Simulation summary

* TiNbSr$_{2}$O$_{6}$ (P4/mmm), neutral point defect V$_\text{O}$ (next to 2 Ti), cell size N$_{atoms}$ = 30: LAK density of states within about 0.4 eV of the Fermi level 0.288 states/eV per atom
* BaSrPt10 (P6/mmm): MACE-MPA-0 (machine-learned potential) shear modulus (Hill average) 61.76 GPa, Young's modulus (Hill average) 164.3 GPa, elastic constant C11 216.7 GPa, elastic constant C12 110.6 GPa, elastic constant C13 128.6 GPa, elastic constant C33 311.8 GPa
* Sb$_{3}$Al$_{3}$P$_{2}$As$_{4}$ (Cm): GGA-PBE volume 25 Å³/atom
* CoNi2Al3 (P21/m): GGA-PBEsol shortest distance between two atoms 2.447 Å
* CuScSi (P31m), point defect Hf$_\text{Sc}$, substitution level 1/9: r2SCAN+D3(BJ)-ATM density of states within about 0.4 eV of the Fermi level 0.216 states/eV per atom
* marcasite-type ruthenium diantimonide: WC computed gap between filled and empty levels 0.000 eV
* Cu$_{4}$AgNi (Cm), (010) facet, slab thickness = 3.7 Å: EAM (force field) surface energy 1.5 J/m2
* Sn$_{2}$GeSe$_{6}$ (R$\bar{3}$), two-dimensional (2D) nanosheet, 1-layer-thick film: PBE+D3(BJ) mean distance to the nearest neighbour 2.616 Å, height between the outermost atoms 3.136 Å, lattice constant a 6.489 Å
* ordered Sn$_{0.2}$Ge$_{0.1}$Si$_{0.7}$ (Cm), neutral point defect Ge$_\text{Sn}$ (next to 1 Ge and 3 Si), cell size N$_{atoms}$ = 30: AM05 density of states within about 0.4 eV of the Fermi level 0.080 states/eV per atom
* Ni (nickel), (001) facet, slab thickness = 8.8 Å: GGA-PBEsol work function 5.0 eV; vs experimental value: work function 5.22 eV ((001) face)
* GaN (gallium(III) nitride), (10$\bar{1}$0) facet, slab thickness = 11.0 Å: GGA-PBEsol electron affinity 4.1 eV; vs experimental value: electron affinity 4.06 eV ((10-10) face, scanning tunnelling spectroscopy in vacuum)
* alpha-cristobalite SiO2 (P41212), (001) surface, 8.9 Å film: SCAN ionization energy 8.5 eV; vs experimental value: SiO2 (amorphous): ionisation energy 9.4 eV